Calculated properties

formula  symmetry  system  measured  theory  remark  average electron effective mass [m0]
wurtzite magnesium sulfide  -  -  -  WC  -  0.25
KFeHf₂O₆  Amm2, no. 38  -  -  GGA-PBEsol  not the ground state; doubtful  4.45
Pb₄SSe₂Te  R3m, no. 160  -  -  GGA-PBE  doubtful  0.14
B4 zinc oxide  -  +1% [11̄00] uniaxial strain  unstrained ZnO (P63mc): electron mass 0.24 mₑ  PBE+U  -  0.21
LaScO3  P3m1  at 16 GPa  -  GGA-PBEsol  -  1.06
PbCaZr₂O₆  P4/mmm, no. 123  -  -  optB88-vdW  doubtful  0.73
SnHfSiO6  P2  on the lattice of SnGeSiO6  -  LDA  -  0.65
GaAl₂P₃  C222, no. 21  (010)-plane biaxial strain: -2%  -  LDA  doubtful  0.35
ZrSi₄C₅  R3m, no. 160  -  -  PW91  -  0.74
SiGe  R3̄m, no. 166  (0001)-plane biaxial strain: +0.75%  -  optB88-vdW  doubtful: the gap is so narrow that the bands may be inverted  0.04
CsKCl₂  Cmcm, no. 63  in the unit cell of CsAgCl₂  -  GGA-PBEsol  -  0.50
CdZn₄Se₅  R3m, no. 160  (0001)-plane biaxial strain: -0.5%  -  GGA-PBEsol  -  0.08
InGaN₂  Cm, no. 8  -1% [010] uniaxial strain  -  GGA-PBEsol  doubtful: the gap is so narrow that the bands may be inverted  0.06
Sn₂ZrHfO₆  Pmm2, no. 25  -  -  GGA-PBEsol  -  0.33
Zr₂S₃Se  -  2D sheet, in the unit cell of Sn₂S₃Se  -  r²SCAN  -  0.50
Al₅P₂As₃  R3m, no. 160  -  -  r2SCAN+D3(BJ)  -  0.33